{"formula": "cubic chromium nitride", "xc": "DFT-PBEsol", "remark": "not the ground state", "density of states within about 0.4 eV of the Fermi level [states/eV per atom]": 1.037, "spin polarisation near the Fermi level [%]": 45.60, "largest spin moment on one atom [μB]": 1.648, "experimental value": "ordered moment = 2.4 μB (for Cr, in the orthorhombic phase below the Néel point, by neutron diffraction)"}
{"formula": "PdCu₈", "sg": "No. 139", "xc": "N12", "density of states within about 0.4 eV of the Fermi level [states/eV per atom]": 0.276}